We ran PBE+D3(BJ) on ZnIn2S4 (P63mc) (-3% uniaxial strain along [1-100], other dimensions held) (remark: without LO-TO splitting) and found that its highest-frequency Γ mode without LO–TO splitting is 377 cm^-1. When platinum disulfide (PtS2) (P-3m1) (under biaxial strain of +2% in the (0001) plane) is calculated with GFN1-xTB (tight binding) (remark: without LO-TO splitting), the highest-frequency Γ mode without LO–TO splitting is 276 cm^-1. In the lab, PtS2 (P-3m1) shows a highest zone-centre phonon of 343 cm⁻¹ (film, Raman). When KBiHf2O6 (C2/m) is calculated with PBE, the incompressibility is 80 GPa. We ran vdW-DF-cx on SnGeS4 (P-3m1) (+3.38% shear strain between [11-20] and [0001]) and found that its hole effective mass m_h* harmonically averaged over directions is 0.598 mₑ, its E(ε) − E(0) is 1.107 meV atom⁻¹ and its shear stress is 0.505 GPa. We ran GLLB-SC on CuI (P3m1) and found that its m_e* is 0.23 mₑ. As measured, CuI (γ, zincblende, F-43m) has an electron mass of 0.3 m_e. We ran PBE+U on Mg2CoAlO5 (Ima2) and found that its lattice constant a is 13.22 angstrom, its b-axis lattice constant is 5.201 angstrom and its c is 5.141 angstrom. When InAl2Sb3 (P3m1) is calculated with SevenNet-l3i5 (machine-learned potential), the mean atomic volume is 32 Å3/atom. When GaAl2BP4 (Pm) (under biaxial strain of +2% in the (001) plane) is calculated with PBE, the lattice constant a is 7.628 angstrom, the b-axis lattice constant is 3.779 angstrom, the c is 10.43 angstrom, the density is 2.854 g/cm³, the mean nearest-neighbour distance is 2.214 angstrom and the shortest bond length from P to its first coordination sphere is 2.007 angstrom. We ran PBEsol on a free-standing 2D crystal of GaSbTe3 and found that its mean nearest-neighbour distance is 2.875 angstrom, its vertical distance between the top and bottom atoms is 6.951 angstrom, its lattice constant a is 4.108 angstrom and its mean Ga-site bond distance (CN = 6) is 2.866 angstrom. We ran PBE on Al2PAs (Cm) (remark: doubtful) and found that its m_e* is 0.33 mₑ. When a free-standing 2D crystal of VMo2S6 (cell parameters taken from VSn2S6) is calculated with PBEsol, the density of states N(E) averaged over approximately E_F ± 0.2 eV is 0.631 states/eV per atom, the spin polarisation near the Fermi level is 34.12 % and the largest on-site spin moment is 1.127 Bohr magnetons. When La5In3 (P63/mcm) is calculated with PET-OMAD-S (machine-learned potential) (remark: doubtful: it relaxed to a cell whose proportions differ from the given one's by over 8%), the mean atomic volume is 32 Å3/atom.